First-principles data

Ca48Ge7BO64 (Fm-3m, #225) / r²SCAN / density ρ 3.48 g/cc / energy relative to competing phases 129 meV atom⁻¹ / cohesive energy of the solid 5.53 eV atom⁻¹ / DOS at EF 0.13 per eV per atom
InMo3S3(10-10) slab (P6_3/m, #176) / r²SCAN / E_surf 0.1 J m⁻²
FeRhSb6 (C2/m), (100) surface / r2SCAN+rVV10 / E_surf 1.0 J m⁻²
ilmenite-type ZnTiO3 (R-3, #148) / rev-vdW-DF2 / density ρ 5.14 g/cc / energy relative to competing phases 12 meV atom⁻¹; vs measured: density = 5.16 g/cm³
EuAg4Ga (Cmmm, #65) / r²SCAN (remark: the magnetic order is undecided) / max. atomic moment 6.85 μB / magnetic polarization J 0.00 T / absolute value of the spin polarization at EF 0.00 % / magnetic energy difference ΔE = E_other − EFM (lowest-energy other order) -1 meV per magnetic atom
LuOsB2 (Pnma, #62) / r²SCAN / calculated electronic band gap 0.0 eV; vs measured: band gap = 0 eV (B2LuRu type, a metal, no gap)
Hf2TaC3 (Pnma), interstitial Al / r²SCAN / binding energy of a single interstitial Al atom -6.61 eV / single-Al insertion potential -2.20 V / volume occupied by a single inserted Al atom 19.4 Å3 / Al-induced change in net cell magnetic moment (one atom added) 0.00 μB
LaPt2Al2 (P4/nmm), (101) surface / r²SCAN / E_vac − EF 3.1 eV
Nb36CrSi23 (Pmm2, #25) / r²SCAN / formation energy -0.7 eV atom⁻¹
dmitryivanovite (CaAl2O4) / r²SCAN / formation energy -3.3 eV atom⁻¹; vs measured: formation enthalpy = -560 kcal/mol (298 K)
SrMnGe2O6 (C2/c) / HSE06 / calculated electronic band gap 3.0 eV; vs measured: band gap = 3.39 eV (powder, diffuse reflectance)
MnFe4B2P (I4/mcm, #140) / r²SCAN / mean atomic volume 10 A^3/atom
Ir2Ge5 (C2/c) / r²SCAN / G-modulus 66 GPa / Young's modulus E 172 GPa
tetragonal TmAgTe2 / HSE06 (remark: 4f levels left out) / calculated direct band gap 1.45 eV / calculated SOC-corrected band gap 1.37 eV
CdNi2TeO6 (R3, #146) / HSE06 / calculated electronic band gap 2.8 eV
PbS2 (I4/mcm, #140), Li interstitial defect / a hydrogen-like model (on r2SCAN's band mass) (remark: a hydrogen-like estimate) / donor transition level below the conduction band minimum 0.00 eV / depth of the deepest CTL from the closest band edge 0.00 eV
USnTe4 (Imm2) / r2SCAN+rVV10 / exfoliation energy per unit area 24.74 meV/Å²
Ba3Zr2O7(0 0 1) slab (I4/mmm, #139) / r²SCAN / ΔE_ads(NH3) at a metal/metalloid cation site -0.56 eV
AgAl3P2Te2 (P-4m2, #115) / HSE06 / calculated direct band gap 1.47 eV / calculated SOC-corrected band gap 1.21 eV
YCr(BO3)2 (R-3) / r²SCAN (remark: the magnetic order is undecided) / max. atomic moment 2.46 μB / magnetic polarization J 0.00 T / magnetic energy difference ΔE = E_other − EFM (lowest-energy other order) 0.0 meV per magnetic atom
orthorhombic Y2W3O12 / r²SCAN / formation energy -2.8 eV atom⁻¹; vs measured: formation enthalpy = -4740 kJ/mol
Zr5Sn3O (P6_3/mcm, #193) / PBEsol / mean atomic volume 19 A^3/atom
DyRh2P2 (P4/nmm) / r²SCAN / density ρ 9.02 g/cc / energy relative to competing phases 61 meV atom⁻¹ / DOS at EF 0.43 per eV per atom
SbBO3 (C2/c) / G0W0 from r2SCAN / calculated electronic energy gap Eg in the G0W0 approximation 5.75 eV